Computed values

* cubic ZrO2: DFT-PBE cell parameter a 5.118 Å; vs experiment: a = 5.08 Å (fluorite)
* AlCu, (11-20) film, about 8 Å thick ({110} on the underlying cubic axes), with Rh for the outermost Cu: DFT-PBE (remark: doubtful) electronic density of states near the Fermi level (within about 0.2 eV) 0.419 states/eV per atom
* Ba-122 (BaFe2As2), (101) slab, film 7.6 angstroms in thickness: DFT-PBE (remark: doubtful) electronic density of states near the Fermi level (within about 0.2 eV) 1.071 states/eV per atom
* body-centered cubic Nb (110) surface, film 18.5 angstroms in thickness: WC (remark: doubtful: it includes the strain energy of another functional's geometry) surface energy σ 2.26 J/m²; vs experiment: Nb (Im-3m): mean surface energy 2.1 J/m² (high temperature, near melting point)
* rock-salt SrS (001) surface in Fm-3m, film 8.9 angstroms in thickness: DFT-PBEsol ionization energy 4.52 eV
* monoclinic YCl3 in C2/m: HSE06@PBE theoretical min. direct gap 6.202 eV
* monoclinic CdAl2Se4 in C2: DFT-PBEsol m_e* 0.18 m0
* tetragonal ordered SrSe0.5S0.5 (110) surface in P4/mmm, film 6.2 angstroms in thickness: DFT-PBE surface energy σ 0.34 J/m²
* tetragonal Nb5Te4 in I4/m: DFT (LDA) electronic density of states near the Fermi level (within about 0.2 eV) 0.584 states/eV per atom
* α-FeSO4: revTPSS theoretical bandgap 0.50 eV
* orthorhombic Sb2Se3 in Pnma, 2D sheet, 3-layer: HSE06@PBE ionization energy 5.25 eV; vs experiment: Sb2Se3 (orthorhombic, Pbnm setting, Pnma): ionisation energy 5.13 eV ((100) face, XPS valence band edge and secondary electron cut-off)
* LaAl2Ge2 in P-3m1: rev-vdW-DF2 electronic density of states near the Fermi level (within about 0.4 eV) 0.337 states/eV per atom
* monoclinic ordered Cd0.8Zn0.2Se0.2S0.8 in Cm: PET-OMAD-S (machine-learned potential) B_0 60 GPa
* Al2NP in P3m1: PBEsol+D3(BJ) (remark: doubtful: it includes the strain energy of another functional's geometry) E_f -0.71 eV/atom
* PbZnSSe in P63mc, (10-10) surface, 10.2 Å film: SCAN (remark: doubtful: it includes the strain energy of another functional's geometry) surface energy σ 0.24 J/m²
* Al5P2As3 in Cm: revPBE+D3(BJ) theoretical bandgap 1.48 eV
* hexagonal close-packed Al, neutral hydrogen in an interstitial position, 48-atom supercell, referenced to the pure elements: DFT-PBEsol E_f 0.57 eV
* monoclinic Sc4COCl4 in P2/m: PBE+D3(BJ) cell parameter a 5.843 Å, lattice constant b 3.369 Å, c 8.790 Å, density ρ 3.356 g cm⁻³, mean NN distance 2.383 Å, conventional-cell β 90.04 degrees
* CdMgTe2 in P3m1, (11-20) surface, 9.1 Å film: DFT (r2SCAN) surface energy σ 0.29 J/m²
* RuPd2NiGe2 in P-4m2, (001) surface, 19.2 Å film: DFT-PBEsol WF 4.80 eV
* rhombohedral FeBiSbTe4 in R3m, 2D sheet, 1L nanosheet: optB88-vdW magnetic moment 0.57 μB per atom
* trigonal VSeTe in P-3m1, 2D sheet, 4-layer: DFT (LDA) theoretical bandgap 0.00 eV
* trigonal YScInN3 (11-20) surface in P3m1, film 5.0 angstroms in thickness: hybrid DFT (HSE06) theoretical min. direct gap 1.145 eV
* tetragonal LiSbTe2 (100) surface in P-421m, film 14.6 angstroms in thickness: DFT (r2SCAN) theoretical min. direct gap 0.880 eV